Benchmark for C9H10N2 (P21)

Volume
- calculated, r2SCAN+rVV10: 8.86 Å³/atom
- calculated, rVV10: 8.953 Å³/atom
- calculated, r2SCAN+D3(BJ): 8.919 Å³/atom
- calculated, HSE06+D3: 9.171 Å³/atom
- measured: 9.33 Å³/atom (153 K, diffraction)